Task: estimate the PBEsol result for WVO<sub>4</sub> [Cmmm] (external pressure of 8 GPa).
Answer: volume 10 Å³ per atom

Q: What does revPBE give for HfZr<sub>2</sub>O<sub>6</sub> [C2]?
A: The mean electron effective mass is 0.61 electron masses.

Task: estimate the PBE result for fcc In.
Answer: volume 27 Å³ per atom
As measured, In (I4/mmm) has a volume of 25.49 Å³/atom (diffraction).

Task: estimate the PBE+D3(BJ) result for SnMoSe4 [P-3m1].
Answer: formation energy -0.3 eV per atom